## Hf2ZrS6, neutral missing zirconium atom in a sheet, periodic cell with 36 atoms
DFT-PBEsol results
CBM depth below vacuum: 5.24 eV

## ordered InSe0.5S0.5 (space group Pm), two-dimensional (2D) nanosheet, thickness of 2 layers
PBEsol+D3(BJ) results
CBM depth below vacuum: 4.67 eV

## ordered AlP0.5As0.5 (space group R3m)
PBE0@PBE results
calculated VBM–CBM gap: 2.69 eV

## Ga2NAs (space group P3m1), neutral missing nitrogen atom, 36-atom cell, μi = μi(pure element)
DFT (LDA) results
remark: doubtful: it includes the strain energy of another functional's geometry
defect formation enthalpy ΔHf: 0.74 eV

## Te (space group Pm-3m)
DFT-PBEsol results
mean atomic volume: 31.3 Å3/atom
experiment: Te (P3121): volume = 33.94 Å³/atom (diffraction)

## InSe (space group R3m), two-dimensional (2D) nanosheet, thickness of 3 layers
optB88-vdW results
CBM depth below vacuum: 4.98 eV
experiment: InSe (layered, R3m): electron affinity = 4.45 eV (few layers)

## dhcp Al (space group P63/mmc), (0001) surface, 11.6 Å film
DFT (r2SCAN) results
vacuum work function: 4.16 eV
experiment: Al (phase not stated): work function = 4.28 eV (polycrystal or average over low-index faces)

## Hf3ZrS4Se4 (space group P3m1)
PBE+D3(BJ) results
heat of formation: -1.51 eV atom⁻¹